CuBeGaSe3 (Cm) / GW (G0W0@r²SCAN) / calculated direct gap Eg^dir 1.98 eV / calculated electronic band gap Eg with SOC included 1.96 eV / calculated direct gap Eg,dir with spin-orbit coupling included 1.96 eV
BaCa2(CO3)2F2 (Cmcm), La on Ba's site, in the growth that favours it most / r²SCAN with HSE06 band edges (remark: further charges may be stable) / energy of formation for net charge +1 with the electron chemical potential at the VBM -2.78 eV
a-AlO1.09N0.27/gallium nitride insulator-semiconductor interface / r²SCAN with hybrid band edges (remark: a learned potential made the glass; this method missed its lab check) / valence-band offset ΔEv (barrier for holes from GaN into AlO1.09N0.27) 0.536 eV
BaAl2Te4 (No. 125) / HSE06 with spin–orbit coupling / Sa (undoped, 900 K) -634 μV K⁻¹ / c-axis Seebeck coefficient αc (undoped, T = 900 K) -487 μV K⁻¹
K2Co(H2P2O7)2·2H2O (No. 2), for T = 300 K / r²SCAN+U / Γ_4ph as a percentage of Γ_total for heat-carrying phonons 11 / off-diagonal contribution to lattice thermal conductivity in percent 34
MgHfIrIn (P4mm) / DFT (r2SCAN) / ρλ figure of merit along the worst transport axis 68.3 ×10⁻¹⁶ Ω m²
Cu2HgSiSe3S (No. 8) / DFT (r2SCAN) / √⟨u²⟩ per Cartesian component for Cu at 0 K 0.055 Å / √⟨u²⟩ per Cartesian component for Hg at 0 K 0.044 Å / √⟨u²⟩ per Cartesian component for Si at 0 K 0.048 Å / √⟨u²⟩ per Cartesian component for Se at 0 K 0.043 Å / √⟨u²⟩ per Cartesian component for S at 0 K 0.051 Å
La3AuSn3 (No. 12), 197Au Mössbauer spectrum / DFT (r2SCAN) / Mössbauer quadrupole splitting of gold 1.06 mm/s / main component Vzz of the EFG tensor at Au 10.0 ×10²¹ V/m² / EFG asymmetry parameter η at the Au site 0.08
BaNb2O6 (No. 55), interstitial barium (Ba_i), at the allowed chemical potentials that minimize its formation energy / r²SCAN with HSE06 band edges (remark: further charges may be stable) / ΔHf (EF = E_VBM + Eg/2) 0.79 eV
BaSrZn2 (No. 26) / DFT (r2SCAN) / bare plasma frequency ωpl 1.71 eV / root-mean-square Fermi velocity 3.00 ×10⁵ m/s / ρ0λ product 58.1 ×10⁻¹⁶ Ω m² / minimum unscreened plasma frequency 0.88 eV / Drude plasma energy (maximum over directions) 2.57 eV / resistivity–mean free path product along the best axis 29.6 ×10⁻¹⁶ Ω m²
Ni3VTe4 (No. 215) / DFT (r2SCAN) / Curie temperature (Tc) 211 K
ZnInGaO4 (No. 160), niobium substitutional on zinc (Nb_Zn) / r²SCAN with HSE06 band edges (remark: further charges may be stable) / classical activation barrier to radiationless hole capture at a centre of charge +2 0.67 eV / peak photon energy emitted if hole capture by the +2 charge state is radiative 1.61 eV
PtAu (No. 166) / DFT (r2SCAN) / main component Vzz of the EFG tensor at Pt -6.58 ×10²¹ V/m² / EFG asymmetry parameter η at the Pt site 0.00 / main component Vzz of the EFG tensor at Au 0.61 ×10²¹ V/m² / EFG asymmetry parameter η at the Au site 0.00 / unsigned quadrupole coupling constant (QCC) of Au 8.00 MHz / maximum gold nuclear quadrupole resonance (NQR) frequency 4.00 MHz
RbTlFe2I8 (No. 12) / r²SCAN+U+rVV10 / hole effective mass along [010] 2.0 m_e / effective hole mass along a direction tilted 4° from the normal to the b–c plane 2.3 m_e / hole effective mass mh* at 4° from [001] 8.9 m_e
AgNiPdO4 (No. 74) / r²SCAN+U / C55 7.3 GPa
HfNiIr (No. 194) / DFT (r2SCAN) / main component Vzz of the EFG tensor at Ir -23.5 ×10²¹ V/m² / EFG asymmetry parameter η at the Ir site 0.00 / unsigned quadrupole coupling constant (QCC) of Ir 464 MHz / maximum iridium nuclear quadrupole resonance (NQR) frequency 232 MHz
ZnScInF6 (No. 149) / DFT (r2SCAN) / u_rms of Zn along c at 298 K 0.172 Å / u_rms,⊥c(Zn, 298 K) 0.119 Å / u_rms of Sc along c at 298 K 0.159 Å / u_rms,⊥c(Sc, 298 K) 0.116 Å / u_rms of In along c at 298 K 0.196 Å / u_rms,⊥c(In, 298 K) 0.197 Å
rock salt LaN (No. 225) / HSE06 with spin–orbit coupling / intrinsic Seebeck coefficient at 300 K with DOS scattering -881 μV K⁻¹ / intrinsic Seebeck coefficient at 600 K with DOS scattering -516 μV K⁻¹ / intrinsic Seebeck coefficient at 900 K with DOS scattering -378 μV K⁻¹
NbFeRuPt (No. 47) / r²SCAN with spin–orbit coupling / anisotropy constant K 1.10 MJ/m³ / E_MAE 0.40 meV per magnetic atom / magnetocrystalline anisotropy field μ₀H_A 5.2 T / magnetic hardness parameter 2.19 / theoretical maximum energy product 57 kJ/m³
PbO2 (No. 12), hole-type charge carriers / HSE06 with spin–orbit coupling / 600 K Seebeck coefficient when doped to 1e+18 carriers per cubic centimeter 724 μV K⁻¹ / 600 K Seebeck coefficient when doped to 1e+19 carriers per cubic centimeter 609 μV K⁻¹ / 600 K Seebeck coefficient when doped to 1e+20 carriers per cubic centimeter 412 μV K⁻¹ / 600 K Seebeck coefficient when doped to 1e+21 carriers per cubic centimeter 222 μV K⁻¹
AlVTe2O8 (P21/c), on the r2SCAN+rVV10 structure / G0W0@HSE06 / calculated energy band gap 4.75 eV [expt.: band gap 2.9 eV (UV-vis diffuse reflectance)]
Be2Ge2AsP3 (C2) / DFT (r2SCAN) / polaron mass for electrons 0.42 m_e / effective mass of the hole polaron 0.36 m_e
La6ReCl10 (No. 1) / r²SCAN+rVV10 / formation energy from the elements -2.25 eV/atom
Ti3GeO8 (No. 21), chlorine substitutional on oxygen (Cl_O), Wyckoff position 8l (0.25, 0.46, 0.75), growth limit with the lowest defect formation energy / r²SCAN with HSE06 band edges (remark: further charges may be stable) / energy of formation for net charge +1 with the electron chemical potential at the VBM -1.02 eV
Y5RhIn4 (No. 123) / DFT (r2SCAN) / Dsw 1950 meV Å² / exchange stiffness constant 0.68 pJ/m
magnesium germanium phosphide (001) with an AlInAs2(001) [zincblende (100)] overlayer / r²SCAN+rVV10 (remark: not checked against measurements) / conduction band offset of AlInAs2 with respect to MgGeP2 -0.09 eV
C14H12CdN8S2 (No. 2) / r²SCAN with spin–orbit coupling (remark: The holes are so heavy that they may hop rather than move in bands, which the calculation assumes) / intrinsic Seebeck coefficient at 900 K with DOS scattering -923 μV K⁻¹
Li2TiVO4 (P2/m) / r²SCAN+U shifted to the HSE06 gap / optical absorption coefficient for vertical transitions at a wavelength of 589 nm 44 per μm
BaAuGa2Si (No. 44) / DFT (r2SCAN) / unsigned quadrupole coupling constant (QCC) of Au 179 MHz / maximum gold nuclear quadrupole resonance (NQR) frequency 102 MHz
Sc2NiOs3 (No. 166), 189Os Mössbauer spectrum / DFT (r2SCAN) / nuclear quadrupole coupling constant of osmium -13.35 mm/s / main component Vzz of the EFG tensor at Os -18.7 ×10²¹ V/m² / EFG asymmetry parameter η at the Os site 0.79
Hf2VPd9 (No. 123) / r²SCAN with spin–orbit coupling / mL(V) with spins along the c direction -0.006 μ_B / μ_orb of V (spins ∥ a) -0.014 μ_B
RbCeCr2O8 (No. 12) / hybrid DFT (HSE06) / calculated energy band gap 1.80 eV